| compound | symmetry | functional | remark | formation energy [eV/atom] | observed |
|---|---|---|---|---|---|
| InGa3TeSeS2 | Cm | PET-OMat-S+D3(BJ) (machine-learned potential) | - | -0.51 | - |
| PdAuIn | No. 74 | r2SCAN meta-GGA | - | -0.35 | - |
| Cu2GeSe2Te | No. 44 | optB88-vdW | doubtful: it includes the strain energy of another functional's geometry | -0.15 | - |
| HfZrSnSe6 | No. 146 | RPA@r²SCAN | - | -1.08 | - |
| Nb2CN | No. 38 | HSE06 hybrid DFT | - | -0.76 | - |
| Mg3HgS4 | No. 215 | PET-MAD-S 1.6 (machine-learned potential) | - | -1.31 | - |
| Lu2OSeF2 | No. 166 | SevenNet-l3i5 (machine-learned potential) | - | -3.37 | - |
| Sr3In2SnGe | No. 44 | HSE06 hybrid DFT | - | -0.58 | - |
| PtNi5 | No. 187 | DFT-LDA | - | 0.09 | - |
| CsGaCdBr6 | No. 149 | DFT (PBEsol) | - | -1.17 | - |
| V2Ru3Zn | No. 123 | r²SCAN+rVV10 | - | -0.37 | - |
| scandium niobate | No. 88 | HSE06 hybrid DFT | - | -3.24 | - |
| NaIr3B | P6/mmm | DFT (PBEsol) | - | 0.08 | - |
| CaIrPtSi2 | No. 119 | MACE-MPA-0 (machine-learned potential) | - | -0.89 | - |
| Cu2HgIn2Se3S2 | No. 8 | HSE06 hybrid DFT | - | -0.54 | - |
| Sr2Bi2O2Te3 | C2/m | MS0 | - | -1.44 | - |
| CsAgO2 | No. 47 | r2SCAN meta-GGA | - | -0.71 | - |
| CsYSe2 | No. 160 | r2SCAN meta-GGA | - | -2.02 | - |
| LuScCCl2 | No. 10 | DFT-LDA | doubtful: it includes the strain energy of another functional's geometry | -1.72 | - |
| In2AlP2As | No. 156 | PET-MAD-S 1.6 (machine-learned potential) | - | -0.46 | - |
| YAl2GaN4 | No. 6 | DFT (PBEsol) | - | -1.13 | - |
| Na2In4I3Cl3 | No. 5 | PET-OMat-S (machine-learned potential) | - | -1.06 | - |
| Cu2AsTe | No. 187 | SCAN | - | 0.04 | - |
| TaNbWRu3 | No. 6 | LAK | doubtful: it includes the strain energy of another functional's geometry | -0.23 | - |
| HfZrTa2V4Ge4 | No. 107 | SCAN | - | -0.59 | - |
| Sc2SbP | P63/mmc | PET-OMAD-S (machine-learned potential) | - | -1.28 | - |
| LiSrRhF6 | No. 149 | DFT-LDA | - | -2.88 | - |
| NiCu3Ag2 | No. 164 | DFT (PBEsol) | - | 0.14 | - |
| FeNi2Ge | No. 225 | MACE-MPA-0 (machine-learned potential) | - | -0.11 | FeNi2Ge (alloy, Pm-3m): formation enthalpy -103.2 kJ/mol (high-temperature direct reaction calorimetry) |
| Rb2AgNbO4 | I-42m | TM | - | -1.78 | - |
| Ca2IrSi | No. 38 | PET-OMAD-S (machine-learned potential) | - | -0.57 | - |
| Ag4InGa3Sb4 | No. 6 | PET-OMat-S (machine-learned potential) | - | 0.06 | - |